Computed values

| Formula | Symmetry | Functional | Remark | Result | observed |
|---|---|---|---|---|---|
| CdInGaTe4 | I-4 | DFT (PBEsol) | doubtful | total (electronic + ionic) dielectric constant 13.8 | - |
| B2 MgAu | Pm-3m | DFT (PBEsol) | - | atomic volume 17.3 A^3/atom | volume = 17.31 Å³/atom (diffraction) |